Calculated properties

We ran mBJ on cubic perovskite TlMnF3 (+1% uniaxial deformation along [001]) and found that its calculated bandgap is 3.71 eV.
When the Cr-Pt compound CrPt5 (Pm) (-1.2% uniaxial deformation along [010]) is calculated with HSE06, the calculated bandgap is 0.00 eV.
When the Ga-Bi compound GaBi (I4/m) is calculated with r2SCAN, the calculated bandgap is 0.00 eV.
When In2AsSb (Cm) is calculated with HSE12s, the calculated bandgap is 0.00 eV. As measured, InAs0.50Sb0.50 (alloy, zinc blende, F-43m) has a band gap of 0.11 eV (film, 5 K, magneto-infrared transmission).
We ran BLYP on PtNiGeSi (Pm) and found that its calculated bandgap is 0.00 eV.
When the yttrium palladium telluride YPd5Te (P4/mmm) is calculated with r2SCAN, the calculated bandgap is 0.00 eV.
We ran DD-PBE0 on the magnesium scandium niobium oxide Mg2ScNbO6 (Fm-3m) and found that its calculated bandgap is 2.62 eV.
We ran HSE06 on Sn5Si3 (P-4m2) (+3.38% shear strain between [110] and [001]) and found that its calculated bandgap is 0.00 eV.
When the Zr-Pd-Cu compound Zr2PdCu (P4/mmm) is calculated with r2SCAN, the calculated bandgap is 0.00 eV.
We ran HSE06 on the magnesium mercury zinc sulfide Mg3HgZnS5 (R3m) and found that its calculated bandgap is 2.26 eV.
When Y3PSb2 (P-3m1) is calculated with HSE06, the calculated bandgap is 0.00 eV.
We ran HSE06 on scheelite YNbO4 (+2% biaxial strain in (001), no Poisson relaxation) and found that its calculated bandgap is 5.41 eV. When unstrained YNbO4 (C2/c) is measured, the optical gap is 4.3 eV (luminescence excitation spectrum).
When In2CN2O2 (P63/mmc) is calculated with r2SCAN, the calculated bandgap is 2.46 eV.
We ran mBEEF on La2Cu2AlInGa4 (Pmm2) (-1.5% isotropic strain within the (100) plane) and found that its calculated bandgap is 0.00 eV.
We ran HSE06 on Zn3Hg3S5Se (P1) and found that its calculated bandgap is 1.56 eV.
When UPt2Sn (P63/mmc) is calculated with HSE06, the calculated bandgap is 0.00 eV. In the lab, it shows a band gap of 0 eV (ZrPt2Al type, a metal, no gap).
We ran HSE06 on the uranium cobalt germanide UCo2Ge2 (I4/mmm) (+1.6% isotropic strain within the (001) plane) and found that its calculated bandgap is 0.00 eV. In the lab, unstrained UCo2Ge2 (LT, ThCr2Si2 type, I4/mmm) shows a band gap of 0 eV (a metal, no gap).
We ran PBEsol on CeNF (R-3m) (+1.8% shear deformation between [1-100] and [0001]) and found that its calculated bandgap is 0.98 eV.
When the niobium telluride Nb3Te2 (I4/mmm) (+1.5% uniaxial deformation along [110]) is calculated with rev-vdW-DF2, the calculated bandgap is 0.00 eV.
When the indium aluminum antimonide In7AlSb8 (Amm2) (-3% strain along [010], no Poisson relaxation) is calculated with r²SCAN0, the calculated bandgap is 1.57 eV.
When the Ti-Mn-Rh compound Ti5MnRh4 (P4/mmm) is calculated with HSE06, the calculated bandgap is 0.00 eV.
When the barium lead selenide BaPb4Se5 (Immm) is calculated with HSE06, the calculated bandgap is 1.53 eV.
We ran HSE06+D3 on C4H6N2S2Sn (Pmmn) (pressure: 3 GPa) and found that its calculated bandgap is 4.77 eV.
We ran LDA on C2H4FNS (P-1) and found that its calculated bandgap is 2.50 eV.